First-principles data

1. γ-InSe in R3m, neutral In-on-Se antisite (site 2 of 2), 28-atom cell: PBE+D3(BJ) calculated largest energy gap near the Fermi level 0.271 eV, calculated E_LUMO − E_HOMO 0.000 eV; vs experimental value: undoped InSe (R3m): band gap 1.26 eV (300 K, Photoluminescence)